DFT results

At the DFT-r2SCAN level, Hf₂Nb₂N₃ in R-3m shows a bulk modulus of 251 GPa.

According to HSE06+D3, Zn₃MnO₄ in P3m1 has a net moment of 0.00 μB per atom.

According to DFT-r2SCAN, YRh₃Si₂ in P6/mmm has a calculated band gap of 0.00 eV.

At the DFT-HSE06 level, ThMn₂AsN in Cmcm shows a calculated band gap of 0.00 eV.

At the r2SCAN+rVV10 level, MoO₂F in P4/mmm shows a largest atomic moment of 0.47 μB, a magnetisation of 0.00 T, a size of the spin polarisation at Fermi level of 0.0 % and a lead of parallel spins over the best other order of -11.6 meV per magnetic atom.

At the PBEsol+DMFT at 600 K level, Cu3Mn4ThO12 in Im-3 (double counting: following, kelvin: 600) shows a magnetic ions' share of the states at the poorer edge of the gap by DMFT, taken as 0 if there is no gap or a wide band sets it of 0.0 %.

According to DFT-PBEsol, Zr₂Nb₃Si₄ in P2₁/c has a net moment of 0.00 μB per atom.

At the DFT-HSE06 level, TiBAsO₆ in C2 shows a calculated least direct gap of 4.63 eV, a density of 3.82 g/cm³ and an energy above competing phases of 77 meV/atom.

At the r2SCAN+U level, Co₄Sb₂O₇ in R3m shows a density of 5.03 g/cm³.

According to DFT-HSE06, copper germanium telluride (Cu₂GeTe₃) in Imm2 has a calculated band gap of 0.00 eV.

At the DFT-r2SCAN level, Mn₃Ni₃SbAs₂ in P3m1 shows a largest atomic moment of 3.82 μB, a magnetisation of 1.01 T, a size of the spin polarisation at Fermi level of 68 % and a lead of parallel spins over the best other order of 109 meV per magnetic atom.

At the an optimally tuned hybrid with spin-orbit coupling level, CaSbO₂Cl in P2₁/m shows a calculated band gap of 5.62 eV.

According to HSEsol, ordered CdI₀.₅Cl₁.₅ in P-3m1 has a volume of 29.7 Å³ per atom.

At the DFT-r2SCAN level, VMnOs₂ in Fm-3m shows a volume of 13.6 Å³ per atom.

At the r2SCAN+D4 level, Ge₄As₂Te₇ in R3m shows a volume of 27.4 Å³ per atom.

According to r2SCANh, BaZn(SeO₃)₂ in P2₁2₁2₁ has a calculated band gap of 5.24 eV. As measured, BaZn(SeO3)2 (monoclinic) has an optical gap of 3.8 eV.

According to DFT-r2SCAN, SrHf(BO₃)₂ in P2₁/m has an electronic permittivity by r2SCAN of 3.36.

According to DFT-r2SCAN, LiZrAs₂ in P4/nmm has a volume of 17.7 Å³ per atom.

At the DFT-r2SCAN level, ScNiB4 in Cmmm shows an energy of formation of -0.60 eV per atom.

According to DFT-r2SCAN, Y₂PdSi₃ in P6/mmm has an energy of formation of -0.96 eV per atom.

According to DFT-r2SCAN, SrAgTeF in P4/nmm has an energy of formation of -2.15 eV per atom.

According to DFT-r2SCAN, HfV₂ in I4₁/amd (without spin polarization) has a volume of 16.2 Å³ per atom. In experiments on HfV2 (Fd-3m), the volume is 16.97 Å³/atom (diffraction).

According to r2SCAN+rVV10, TlLaTe₂ in R-3m has a net moment of 0.00 μB per atom.

According to DFT-r2SCAN, PdCr₂Se₄ in Fd-3m has a volume of 20.7 Å³ per atom.